Calculated properties

We ran DFT-LDA on monoclinic Sb₄Se₄Br₃Cl [Cm] (remark: without LO-TO splitting) and found that its highest Γ-point phonon frequency is 228 cm^-1.
When Ru2Si [Fm-3m] (at 8 GPa) is calculated with optB88-vdW (remark: without LO-TO splitting), the highest Γ-point phonon frequency is 403 cm^-1.
When La2Rh2Ag [P2/m] (+2.4% biaxial strain in the (001) plane) is calculated with r2SCAN meta-GGA (remark: without LO-TO splitting), the highest Γ-point phonon frequency is 167 cm^-1.
We ran HSE06 hybrid DFT on cubic Sr₆SnPbNF [F4̄3m] (remark: without LO-TO splitting) and found that its highest Γ-point phonon frequency is 376 cm^-1.
We ran r2SCAN meta-GGA on trigonal Sn₃Ge₈Pb [P3m1] ((112̄0) biaxial strain, ε = -0.75%) (remark: without LO-TO splitting) and found that its highest Γ-point phonon frequency is 269 cm^-1.
When trigonal ScAgSe₂ [P3m1] is calculated with r2SCAN meta-GGA (remark: without LO-TO splitting), the highest Γ-point phonon frequency is 267 cm^-1.
We ran LDA+SOC on trigonal Sc₂InAlN₄ [P3m1] (remark: without LO-TO splitting) and found that its highest Γ-point phonon frequency is 745 cm^-1.
When hexagonal Ni₃Sn [P6₃/mmc] (-1.2% axial strain in the [11̄00] direction) is calculated with HSE06 hybrid DFT (remark: without LO-TO splitting), the highest Γ-point phonon frequency is 265 cm^-1.
We ran GGA-PBEsol on 1:2 ordered perovskite barium calcium tantalate ([11̄00]–[112̄0] shear strain: +1.5%) (remark: without LO-TO splitting) and found that its highest Γ-point phonon frequency is 822 cm^-1.
We ran PET-OMat-S (machine-learned potential) on orthorhombic B₂PAs [Pmc2₁] ((001) biaxial strain, ε = -1.2%) (remark: without LO-TO splitting) and found that its highest Γ-point phonon frequency is 774 cm^-1.
When trigonal InAl₅As₃P₃ [P3m1] is calculated with r2SCAN meta-GGA (remark: without LO-TO splitting), the highest Γ-point phonon frequency is 463 cm^-1.
We ran r2SCAN meta-GGA on quartz (silica) [P3₂21] ([11̄00]–[0001] shear strain: +6.75%) (remark: without LO-TO splitting) and found that its highest Γ-point phonon frequency is 1189 cm^-1. In experiments on unstrained SiO2 (P3221), the highest zone-centre phonon is 1157 cm⁻¹ (1.5 K, infrared reflectivity fit).
We ran PET-MAD-S 1.6 (machine-learned potential) on MgZn2SeTe2 [P3m1] (remark: without LO-TO splitting) and found that its highest Γ-point phonon frequency is 296 cm^-1.
We ran BLYP on cubic lanthanum ferrite (remark: without LO-TO splitting) and found that its highest Γ-point phonon frequency is 585 cm^-1. Experimentally, LaFeO3 (Pnma) has a highest zone-centre phonon of 642 cm⁻¹ (at 80 K, by Raman scattering, on a powder).
We ran GGA-PBEsol on tetragonal PdNiGe [P4/nmm] (biaxially strained by +1.5% in the (110) plane, cell otherwise fixed) (remark: without LO-TO splitting) and found that its highest Γ-point phonon frequency is 287 cm^-1.
When tetragonal Zr₂Ge [P4/nmm] is calculated with r2SCAN meta-GGA (remark: without LO-TO splitting), the highest Γ-point phonon frequency is 257 cm^-1.
We ran GGA-PBEsol on trigonal CrHfWN₃ [P3m1] (remark: without LO-TO splitting) and found that its highest Γ-point phonon frequency is 635 cm^-1.
We ran PET-OMat-S (machine-learned potential) on monoclinic Cd₂HgZnSe₄ [Cm] (remark: without LO-TO splitting) and found that its highest Γ-point phonon frequency is 192 cm^-1.
When In4Ga2P3As3 [P3m1] (at 4 GPa) is calculated with GGA-PBEsol (remark: without LO-TO splitting), the highest Γ-point phonon frequency is 380 cm^-1.
When monoclinic FePTe [P2₁/c] is calculated with GGA-PBEsol (remark: without LO-TO splitting), the highest Γ-point phonon frequency is 443 cm^-1.
We ran MACE-MPA-0 (machine-learned potential) on Heusler ZrPd2Al [Fm-3m] (+3% biaxial strain in the (001) plane) (remark: without LO-TO splitting) and found that its highest Γ-point phonon frequency is 244 cm^-1.
We ran GGA-PBEsol on FeOsRhGe [F-43m] (remark: without LO-TO splitting) and found that its highest Γ-point phonon frequency is 230 cm^-1.
When triclinic PdSe₂Br₂Cl₄ [P1̄] (at p = 6 GPa) is calculated with r2SCAN+D3(BJ) (remark: doubtful: the cells may differ in a second way, such as a distortion that only some of them made, so their differences needn't come from the stated change; without LO-TO splitting), the highest Γ-point phonon frequency is 410 cm^-1.
We ran HSE06 hybrid DFT on cubic LiScNiSi [F4̄3m] (remark: without LO-TO splitting) and found that its highest Γ-point phonon frequency is 460 cm^-1.